{"compound": "ordered Ga0.6Al0.4P0.8Sb0.2", "space_group": "R3m, No. 160", "method": "r2SCAN", "volume per atom [Å^3/atom]": 21.9}
{"compound": "Ta5W2", "space_group": "C2/m, No. 12", "method": "r2SCAN", "volume per atom [Å^3/atom]": 17.4}
{"compound": "Ag3Pd2Sn", "space_group": "C2, No. 5", "system": "at 5 GPa", "method": "PBEsol", "volume per atom [Å^3/atom]": 16.0}
{"compound": "Ag6ZnGa", "space_group": "P-6m2, No. 187", "method": "PBEsol", "volume per atom [Å^3/atom]": 16.1}
{"compound": "C49 ZrSi2", "observed": "volume 16.71 Å³/atom (diffraction)", "method": "HSE12s+SOC", "volume per atom [Å^3/atom]": 16.5}
{"compound": "TaSiGe", "space_group": "P3_112, No. 151", "method": "PET-OMat-S (machine-learned potential)", "volume per atom [Å^3/atom]": 15.6}
{"compound": "M-carbon (C)", "space_group": "C2/m", "observed": "C (Fd-3m): volume 5.67 Å³/atom (293 K, diffraction)", "method": "PET-MAD-S 1.6 (machine-learned potential)", "volume per atom [Å^3/atom]": 5.9}
{"compound": "Na2HfF6", "space_group": "Immm, No. 71", "method": "r2SCAN", "volume per atom [Å^3/atom]": 12.3}